Q: What does LDA give for Mg₂O₅Zn₃ [Cm, No. 8] (uniaxial [100] strain of +1.5%)?
A: The ΔE vs. the undeformed cell is 1.237 meV per atom and the longitudinal stress in uniaxial tension (+) or compression (−) is 2.471 GPa.

Q: What does MACE-MPA-0 (machine-learned potential) give for CaGe₂Pd₂ [I4/mmm, No. 139]?
A: The mean atomic volume is 19.2 A^3/atom.

Q: What does r²SCAN give for O₄RuTi [P4̄2₁m, No. 113] (under biaxial strain of -0.5% in the (100) plane)?
A: The c lattice constant is 5.884 angstrom, the D_calc is 5.643 g/cc, the avg. NN distance r_NN is 1.932 angstrom, the minimum first-shell coordination distance d_min of Ru is 1.931 angstrom, the maximum distance from Ru to its first-shell neighbors is 2.014 angstrom and the relative change in the (100) interplanar spacing is 0.682 %.

Q: What does r2SCAN+rVV10 give for Ge₇Si₅Sn₂ [Imm2, No. 44] (ordered Imm2 structure with 29% unlike-atom pairs)?
A: The mean atomic volume is 23.0 A^3/atom.

Task: estimate the SevenNet-l3i5 (machine-learned potential) result for AuCu₉In₂ [P3m1, No. 156].
Answer: ΔE_f 0.17 eV per atom

When ZnGeN2 (Pna21) is measured, the volume is 11.40 Å³/atom (diffraction).
Q: What does rVV10 give for zinc germanium dinitride (ZnGeN₂) [P6̄m2, No. 187]?
A: The mean atomic volume is 14.1 A^3/atom.

Q: What does PBEsol give for Cd₃SeTe₂ [I4̄m2, No. 119] (ε_biax = +1.6% in the (001) plane, all other strains zero)?
A: The ΔE vs. the undeformed cell is 4.114 meV per atom and the mean in-plane stress (negative in compression) is 1.430 GPa.

Q: What does PET-OMat-S (machine-learned potential) give for Ta2MoC3 [I4/mmm] (-2% uniaxial strain along [100])?
A: The mean atomic volume is 10.9 A^3/atom.

Task: estimate the GFN1-xTB (tight binding) result for GaIn₅N₆ [Cm, No. 8].
Answer: mean atomic volume 16.5 A^3/atom

Task: estimate the PBE result for C₂SiTi [P3m1, No. 156].
Answer: lowest zone-centre optic mode frequency (negative when imaginary) 89.80 cm-1

Q: What does PBE give for a sheet of In4Te2SeS (+0.75% uniaxial strain along a shortest lattice vector) (remark: doubtful)?
A: The conduction band minimum below the vacuum level is 4.33 eV.

Task: estimate the PBE result for As₂Nb₃P₂Ta [Cm, No. 8] (uniaxial [010] strain of -2.4%).
Answer: ΔE vs. the undeformed cell 6.455 meV per atom and longitudinal stress in uniaxial tension (+) or compression (−) -5.186 GPa

Q: What does PBEsol give for CrFePd₆ [I4mm, No. 107]?
A: The net magnetic moment μ is 0.82 Bohr magnetons per atom.

Task: estimate the r²SCAN result for AgBrInP [P2/m, No. 10] (at 1.5 GPa).
Answer: mean atomic volume 22.1 A^3/atom

Q: What does PBE give for Hf₂N₃Ti [P3̄m1, No. 164]?
A: The cell length a is 3.159 angstrom, the c lattice constant is 7.655 angstrom, the D_calc is 11.21 g/cc, the avg. NN distance r_NN is 2.214 angstrom, the minimum first-shell coordination distance d_min of N is 2.192 angstrom and the maximum distance from N to its first-shell neighbors is 2.266 angstrom.

Task: estimate the PET-OMat-S (machine-learned potential) result for Nb4Se3 [R-3m].
Answer: ΔE_f -0.22 eV per atom